Task: estimate the r²SCAN+SOC result for the (110) surface of SrSc4Zn5 (P4/mmm) (9.6 Å film) (remark: doubtful: it includes the strain energy of another functional's geometry).
Answer: surface energy 1.1 J/m²

Task: estimate the hybrid DFT (HSE06) result for the (010) face of CuPt$_{2}$Co$_{2}$ (Imm2) (7.2 Å thin film).
Answer: net moment 1.0 μB per atom

Q: What does DFT (r2SCAN) give for Ir$_{5}$ZrP (P4/mmm)?
A: The lattice constant a is 3.955 Å and the lattice constant c is 6.723 Å.

Q: What does DFT-LDA give for a Na substitutional on Si in Ba$_{3}$SiO$_{5}$ (I4/mcm) (on 1 of 4 sublattice sites) (remark: doubtful: it includes the strain energy of another functional's geometry)?
A: The substitution energy is 11.4 eV.

Q: What does r²SCAN+rVV10 give for a Li substitutional on Cu (site 1 of 2) in Cu$_{3}$Rh (I4/mmm) (on 1 of 24 sublattice sites)?
A: The substitution energy is -0.2 eV.

Task: estimate the optB88-vdW result for Cu3Au-type Ir$_{3}$Ti.
Answer: density of states within about 0.2 eV of the Fermi level 0.706 states/eV per atom and mean Fermi velocity 4.788 10⁵ m/s

Q: What does rVV10 give for a free-standing 2D crystal of MgTeMoO$_{6}$ (P2$_{1}$2$_{1}$2) (layer count 1) (remark: doubtful)?
A: The hole mass (harmonic mean over directions) is 3.468 m_e.

Task: estimate the AM05 result for the (010) surface of La3NPSb (P21/m) (12.9 Å film).
Answer: electron affinity 2.1 eV

Q: What does DFT (r2SCAN) give for the (100) face of Ni$_{3}$V$_{2}$ (Cmcm) (19.0 Å thin film)?
A: The density of states within about 0.2 eV of the Fermi level is 0.797 states/eV per atom, the spin polarisation near the Fermi level is 6.53 % and the largest spin moment on one atom is 1.110 μB.

Q: What does DFT (r2SCAN) give for Mn substituting for V in VTa4NbC6 (P3m1) (1 in 4)?
A: The density of states within about 0.4 eV of the Fermi level is 0.346 states/eV per atom, the spin polarisation near the Fermi level is 7.53 %, the net spin moment of the cell is 5.024 μB and the largest spin moment on one atom is 2.900 μB.

Q: What does HSE06+D3 give for a free-standing 2D crystal of At (Cmce) (layer count 1)?
A: The calculated band gap is 1.4 eV.

Q: What does r²SCAN+rVV10 give for the (010) face of HgCdMgTe$_{3}$ (Cm) (9.2 Å thin film)?
A: The calculated band gap is 1.8 eV.

Q: What does BEEF-vdW give for the (11-20) face of ScS (P6$_{3}$/mmc) (7.2 Å thin film)?
A: The work function is 3.3 eV.

Task: estimate the hybrid DFT (HSE06) result for a Ba substitutional on Sr in Y$_{2}$SrO$_{4}$ (Cmcm) (on 1 of 4 sublattice sites) (remark: doubtful: it includes the strain energy of another functional's geometry).
Answer: substitution energy 0.5 eV

Task: estimate the PBE0@PBE result for 2H-CdI$_{2}$.
Answer: calculated band gap 3.9 eV
In experiments on CdI2 (P-3m1), the band gap is 3.48 eV (an indirect gap, at 77 K, by optical absorption, on a single crystal).

Task: estimate the DFT (PBEsol) result for an In substitutional on Sr in RhScSr$_{3}$O$_{6}$ (R-3c) (on 1 of 12 sublattice sites).
Answer: net spin moment of the cell 0.987 μB and largest spin moment on one atom 0.187 μB

Task: estimate the rVV10 result for InSb$_{2}$Se (R3m).
Answer: lowest optical phonon at the zone centre (negative if imaginary) 43.13 cm⁻¹

Task: estimate the DFT (r2SCAN) result for a neutral Mg-on-Al antisite in Mg2GaAl3O8 (R3m) (56-atom cell, from the pure elements).
Answer: defect formation energy 3.9 eV

Task: estimate the DFT (PBEsol) result for a neutral Cl interstitial in MgMnBi2S4Cl2 (C2/m) (30-atom cell) (remark: not the ground state).
Answer: net spin moment of the cell 14 μB and largest spin moment on one atom 4.151 μB

Task: estimate the DFT-LDA result for a neutral F vacancy (site 2 of 8) in CaZn3F8 (Cm) (36-atom cell).
Answer: calculated widest gap near the Fermi level 2.653 eV and calculated gap between filled and empty levels 0.000 eV

Q: What does hybrid DFT (HSE06) give for Zn4CdS4Se (I-4)?
A: The calculated band gap is 2.8 eV.

Task: estimate the hybrid DFT (HSE06) result for a S substitutional on N in TiYNO$_{2}$ (I2$_{1}$2$_{1}$2$_{1}$) (on 1 of 8 sublattice sites) (remark: doubtful: it includes the strain energy of another functional's geometry).
Answer: substitution energy 2.0 eV

Task: estimate the DFT-LDA result for a free-standing 2D crystal of GaIn$_{3}$Se$_{2}$S$_{2}$ (Pm) (layer count 1).
Answer: calculated band gap 1.5 eV

Q: What does r²SCAN+D4 give for a neutral H-site vacancy in BeH$_{2}$ (I-42d) (Be-rich environment, 48 atoms per supercell) (remark: doubtful: it includes the strain energy of another functional's geometry)?
A: The defect formation energy is 1.6 eV.

Q: What does PET-OMat-S (machine-learned potential) give for MnCu$_{4}$Te$_{3}$Se (Cm)?
A: The transverse speed of sound in a polycrystal is 1.651 km/s and the elastic Debye temperature is 195.4 K.

Q: What does hybrid DFT (HSE06) give for a Cl substitutional on Se in Ca$_{4}$N$_{2}$Se (Cmcm) (on 1 of 4 sublattice sites)?
A: The calculated widest gap near the Fermi level is 0.886 eV, the calculated gap between filled and empty levels is 0.067 eV, the net spin moment of the cell is 0.998 μB and the largest spin moment on one atom is 0.069 μB.

Task: estimate the HISS result for the (10-10) face of MoVF$_{6}$ (R-3) (7.4 Å thin film).
Answer: ionization potential 8.5 eV

Task: estimate the DFT (r2SCAN) result for an Au substitutional on Ni in Ni$_{4}$PtHf (F-43m) (on 1 of 16 sublattice sites).
Answer: density of states within about 0.4 eV of the Fermi level 0.990 states/eV per atom

Q: What does hybrid DFT (HSE06) give for the (11-20) face of Cu$_{2}$Ag$_{3}$Co (P3m1) (4.1 Å thin film)?
A: The net moment is 0.4 μB per atom.

Task: estimate the DFT-LDA result for neutral H at an interstitial site in Ca$_{2}$K$_{2}$PAs (P4mm) (24-atom host supercell, chemical potentials taken from the elemental phases) (remark: doubtful: it includes the strain energy of another functional's geometry).
Answer: defect formation energy 1.0 eV

Task: estimate the MEAM (force field) result for the (001) face of NiCo$_{4}$ (Immm) (6.1 Å thin film).
Answer: surface energy 1.9 J/m²

Q: What does DFT (r2SCAN) give for MgCd3ZnTe5 (Cm)?
A: The lattice constant a is 7.894 Å, the lattice constant b is 4.558 Å and the lattice constant c is 18.85 Å.